Computed values

| formula | symmetry | system | functional | result | measured |
|---|---|---|---|---|---|
| InGa2N2Sb | Imm2 | -2% isotropic strain within the (001) plane | DFT (PBEsol) | lattice constant a 3.122 Å; lattice constant b 11.93 Å; lattice constant c 5.346 Å; density 6.741 g/cm³; mean distance to the nearest neighbour 2.139 Å; shortest distance from Ga to its first shell of neighbours 1.911 Å | - |
| MnPtSb | F-43m | - | DFT (PBEsol) | lattice constant a 6.143 Å; density 10.65 g/cm³; mean distance to the nearest neighbour 2.660 Å | a = 6.201 Å (C1b, slowly cooled from 850 C, ordered), density 10.38 g/cm³ (C1b, slowly cooled from 850 C, ordered) |
| Au5Ag2 | R-3m | - | DFT (PBE) | lattice constant a 2.918 Å; lattice constant c 50.90 Å; density 15.93 g/cm³; mean distance to the nearest neighbour 2.918 Å; shortest distance from Au to its first shell of neighbours 2.918 Å; longest distance from Au to its first shell of neighbours 2.974 Å | - |
| ordered Hf0.4Zr0.2Ti0.4N | Cm | +1.2% isotropic strain within the (010) plane | DFT (PBE) | lattice constant a 10.06 Å; lattice constant b 4.431 Å; lattice constant c 7.123 Å; density 9.065 g/cm³; mean distance to the nearest neighbour 2.209 Å; shortest distance from N to its first shell of neighbours 2.186 Å | - |
| alpha-ZrSi | Pnma | -2.4% biaxial strain in the (001) plane | DFT (PBEsol) | lattice constant a 6.782 Å; lattice constant b 3.684 Å; lattice constant c 5.346 Å; density 5.933 g/cm³; mean distance to the nearest neighbour 2.544 Å; shortest distance from Si to its first shell of neighbours 2.420 Å | ZrSi (Pnma): a = 6.993, b = 3.784, c = 5.3 Å (powder, Debye-Scherrer XRD, on the paper's own axes); unstrained ZrSi (B27 orthorhombic, Pnma): density 5.56 g/cm³ |
| YCuSe2 | P2_1/c | -1.5% isotropic strain within the (100) plane | DFT (PBEsol) | lattice constant a 6.572 Å; lattice constant b 7.117 Å; lattice constant c 6.872 Å; density 6.448 g/cm³; mean distance to the nearest neighbour 2.507 Å; shortest distance from Se to its first shell of neighbours 2.401 Å | unstrained YCuSe2 (trigonal, P-3): density 5.57 g/cm³ (X-ray) |
| rhombohedral lanthanum ferrite | R-3c | at 2 GPa | DFT (PBEsol) | lattice constant a 5.532 Å; lattice constant c 13.21 Å; density 6.908 g/cm³; mean distance to the nearest neighbour 2.058 Å; shortest distance from La to its first shell of neighbours 2.375 Å; longest distance from La to its first shell of neighbours 2.375 Å | LaFeO3 (perovskite, Pnma) at ambient pressure: density 6.631 g/cm³ (from unit-cell volume) |
| PtNiGeSi | Pm | at 5 GPa | DFT (PBEsol) | lattice constant a 5.404 Å; lattice constant b 3.461 Å; lattice constant c 5.808 Å; density 10.84 g/cm³; mean distance to the nearest neighbour 2.337 Å; shortest distance from Pt to its first shell of neighbours 2.362 Å | - |
| Rb3K3Au2O2 | P-4m2 | - | DFT (PBE) | lattice constant a 5.480 Å; lattice constant c 10.93 Å; density 4.044 g/cm³; mean distance to the nearest neighbour 2.940 Å; shortest distance from K to its first shell of neighbours 2.647 Å; longest distance from K to its first shell of neighbours 2.740 Å | - |
| B2 ruthenium monosilicide | - | - | DFT (PBE) | lattice constant a 2.939 Å; density 8.444 g/cm³; mean distance to the nearest neighbour 2.546 Å; shortest distance from Si to its first shell of neighbours 2.546 Å; longest distance from Si to its first shell of neighbours 2.546 Å | a = 2.9 Å (α, CsCl type), density 8.5 g/cm³ (β, B2) |
| InCuOTe | Pmm2 | - | DFT (PBEsol) | lattice constant a 3.816 Å; lattice constant b 4.008 Å; lattice constant c 5.332 Å; density 6.556 g/cm³; mean distance to the nearest neighbour 2.237 Å; shortest distance from Te to its first shell of neighbours 2.528 Å | - |
| B6O | R-3m | +0.8% uniaxial strain along [1-100] | DFT (PBEsol) | lattice constant a 5.400 Å; lattice constant c 12.25 Å; density 2.616 g/cm³; mean distance to the nearest neighbour 1.578 Å; shortest distance from O to its first shell of neighbours 1.490 Å; longest distance from O to its first shell of neighbours 1.495 Å | unstrained B6O (B4C type, R-3m): density 2.65 g/cm³ (powder, calculated from cell for B12O2, X-ray density); unstrained B6O (R-3m): a = 5.367, c = 12.325 Å |